DFT results

Task: estimate the r²SCAN0 result for Sr2Nb2O7 (Cmc21).
Answer: ΔH$_f$ -3.23 eV/atom

Task: estimate the DFT (r2SCAN) result for wulfenite (PbMoO4) (I41/a).
Answer: incompressibility 75 GPa
In the lab, PbMoO4 (I41/a) shows a bulk modulus of 72 GPa.

Task: estimate the r²SCAN+D4 result for zinc-blende HgSe (F-43m).
Answer: ΔH$_f$ -0.25 eV/atom
When HgSe (F-43m) is measured, the formation enthalpy is -59.413 kJ/mol (sphalerite, 298 K).

Task: estimate the r²SCAN, corrected for spin-orbit coupling result for AuCu3-type YbIn$_3$.
Answer: ΔH$_f$ -0.49 eV/atom

Q: What does LAK give for trigonal CsNO$_3$ (P3$_1$, trigonal)?
A: The cell volume per atom is 17.1 A^3/atom.
Experiment gives CsNO3 (P31) a volume of 17.70 Å³/atom (diffraction).

Q: What does RPBE give for monoclinic NaVSi$_2$O$_6$ (C2/c, monoclinic) (remark: in its own antiferromagnetic order)?
A: The magnetization M is 0.00 μ_B/atom.

Q: What does r²SCAN0 give for LiCrGe2O6 (P21/c)?
A: The magnetization M is 0.30 μ_B/atom.

Task: estimate the DFT-PBEsol result for monoclinic KBaB$_5$O$_9$ (P2$_1$/c, monoclinic).
Answer: ΔH$_f$ -2.62 eV/atom

Task: estimate the AM05 result for geikielite (MgTiO3) (R-3).
Answer: incompressibility 168 GPa
In experiments on MgTiO3 (R-3), the bulk modulus is 161 GPa (single crystal, high-pressure single-crystal X-ray diffraction).

Task: estimate the revPBE+D3 result for baddeleyite (ZrO$_2$).
Answer: ΔH$_f$ -3.38 eV/atom
Measurements on it find a formation enthalpy of -1100.6 kJ/mol (baddeleyite, 298 K).

Q: What does DFT (LDA) give for CdI2-type CoBr$_2$?
A: The Co spin moment is 1.55 Bohr magnetons.
Measurements on it find an ordered moment of 2.8 μB (for Co, neutron diffraction).

Task: estimate the hybrid DFT (HSE06) result for monoclinic CsBa$_2$SnS$_4$Cl (P2$_1$/c, monoclinic).
Answer: calculated smallest valence-to-conduction band separation at the same k-point 3.77 eV